TiRu7 in Fm-3m, #225, lattice fixed to that of TiCo7 | DFT-PBEsol | density of states within about 0.2 eV of the Fermi energy 0.739 states/eV per atom
PrAgAl3 in I4mm, +0.75% biaxial strain in the (100) plane | DFT-HSE06 | cell volume per atom 20.8 Å3/atom
Ti3VWN5 in R3m, #160 | HSEsol | density of states within about 0.2 eV of the Fermi energy 0.340 states/eV per atom
PdAu5Zn4 in Cmmm, #65, lattice fixed to that of PdAu5Cu4 | DFT-r2SCAN | computed Eg 0.00 eV
SrAuAs in P-6m2, #187, (0001) biaxial strain, ε = +1.2% | PET-OMAD-S (machine-learned potential) | cell volume per atom 24.7 Å3/atom
CsAuSe2 in P4/mbm, at 1 GPa | DFT-HSE06 | unit cell dimension a 8.265 Å | c lattice constant 3.735 Å | density ρ 6.350 g cm⁻³ | nearest-neighbor distance averaged over all atoms 2.784 Å | minimum first-shell coordination distance d_min of Au 2.478 Å | longest Au bond length in the first coordination shell 2.478 Å
TiMo4Al in C2/m, #12, +1.5% uniaxial deformation along [001] | DFT-PBEsol | cell volume per atom 15.4 Å3/atom
Mn2AlB2 MAB phase in Cmmm, -1.2% biaxial strain in the (100) plane | optB88-vdW | computed Eg 0.00 eV; vs measured: unstrained Mn2AlB2 (Cmmm): band gap = 0 eV (metallic, no gap)